Simulation summary

Task: estimate the r²SCAN+D3(BJ) result for Mg4O8SnZr [P2/m].
Answer: direction-averaged optical dielectric constant 3.446 and directionally averaged long-wavelength refractive index 1.856

Task: estimate the SevenNet-l3i5 (machine-learned potential) result for Cd3Pt2Sr [P6/mmm].
Answer: G_Hill 26.32 GPa, VRH Young's modulus 71.24 GPa, elastic modulus C11 97.72 GPa, elastic modulus C12 57.92 GPa, elastic modulus C13 72.02 GPa and elastic modulus C33 162.7 GPa

Q: What does PBEsol give for Ag2HfLiNaS4 [P-42m] (+1% biaxial strain parallel to (001)) (remark: without LO-TO splitting)?
A: The highest phonon wavenumber at q = 0 (without LO–TO splitting) is 432 cm^-1.

Q: What does RS-DDH give for Na2HgBr3Cl [Cm]?
A: The computed band gap E_g is 4.1 eV.

Q: What does optB86b-vdW give for TeSe2 [C2] (+0.8% uniaxial strain along [010]) (remark: doubtful: it relaxed to a cell whose proportions differ from the given one's by over 8%)?
A: The energy relative to the unstrained structure is 0.116 meV/atom and the σ_uniaxial (tensile > 0) is 0.221 GPa.

Q: What does HSE06 give for half-Heusler AuScSn (under 8 GPa)?
A: The cell parameter a is 6.317 Å, the ρ_calc is 9.503 g/cm³, the average distance from each atom to its closest neighbor is 2.735 Å, the shortest bond length from Sn to its first coordination sphere is 2.735 Å, the longest Sn–X distance (X = first-shell neighbor) is 2.735 Å and the volumetric strain is -6.533 %.
In the lab, AuScSn (F-43m) at ambient pressure shows a = 6.419 Å (diffraction).

Task: estimate the GW (G₀W₀@PBEsol) result for orthorhombic silver aluminate (+4.5% strain along [001], no Poisson relaxation).
Answer: computed band gap E_g 2.2 eV
In experiments on unstrained AgAlO2 (Pna21), the band gap is 2.95 eV (powder).

Task: estimate the r²SCAN0 result for OsRuFe2P8 [C2/m].
Answer: computed lowest direct bandgap 2.409 eV